First-principles data

Formula & Symmetry & Functional & Volume [Å³ per atom] & lab value \\
\hline
MgPd6Zn5 & Cmmm & r2SCAN & 14.2 & - \\
NaCl3 & Pm-3n & r2SCAN & 20.4 & - \\
Ti2Rh6B & Fm-3m & r2SCAN & 13.4 & - \\
Sr2Au3Al4Sb & P-4m2 & r2SCAN & 22.1 & - \\
InSbF6 & C2/m & r2SCAN & 17.9 & - \\
NiIrSn2 & P-3m1 & r2SCAN & 18.3 & - \\
SnSiS3 & P2_1/c & r2SCAN+rVV10 & 24.1 & - \\
tetrabasic lead sulfate (Pb5O4(SO4)) & - & r2SCAN & 18.2 & volume = 17.52 Å³/atom (diffraction) \\
Ca2Mg3Au2Al & Cm & r2SCAN & 22.9 & - \\
Rb2NaNpF6 & C2/m & r2SCAN+U & 18.5 & - \\
AgNpO2(SeO3) & P2_1/c & r2SCAN+U & 14.9 & volume = 14.72 Å³/atom (193 K, diffraction) \\
Er2ScIn3Te6 & C2/m & r2SCAN+rVV10 & 31.8 & - \\
CrNi2Pd & P4/mmm & r2SCAN & 12.3 & - \\
Rb3Pu3SbSe8 & R-3m & r2SCAN+rVV10 & 32.9 & - \\
FrPdH2 & Cmcm & r2SCAN & 23.3 & - \\
PaPuSe4 & P4/mmm & r2SCAN+rVV10 & 26.3 & - \\
MoNi9Si2 & P4/mmm & r2SCAN & 10.8 & - \\
Pd2CuZn3 & P4/mmm & r2SCAN & 13.4 & - \\
YIrSb & P-62m & r2SCAN & 21.1 & - \\
Nb2IrAl3 & P6_3/mmc & r2SCAN & 15.4 & - \\
KLaPuBr6 & P-31c & r2SCAN+U & 40.0 & - \\
Na3MnV3S8 & R-3m & r2SCAN & 19.0 & - \\
C3H9NOSi & P2_1/c & r2SCAN+rVV10 & 9.3 & volume = 10.21 Å³/atom (293 K, diffraction) \\
Ca3AuSb2 & Pnma & r2SCAN+rVV10 & 28.3 & - \\
Rb2YbBr4 & I4/mmm & r2SCAN+rVV10 & 38.0 & - \\
BSe & R3m & r2SCAN+rVV10 & 16.3 & - \\
LaSiF & Cmcm & r2SCAN & 19.4 & - \\
GdCu4Al8 & I4/mmm & r2SCAN & 15.0 & - \\
Ca2CoRh2Ir2B4 & Fmmm & r2SCAN & 13.1 & - \\
Y2Pt4Ge3Sb & P-4m2 & r2SCAN & 19.2 & - \\
Tb2Pt9Ge3 & C2/c & r2SCAN & 16.8 & - \\
CaMnTi(PO4)3 & Cc & r2SCAN+U & 12.8 & - \\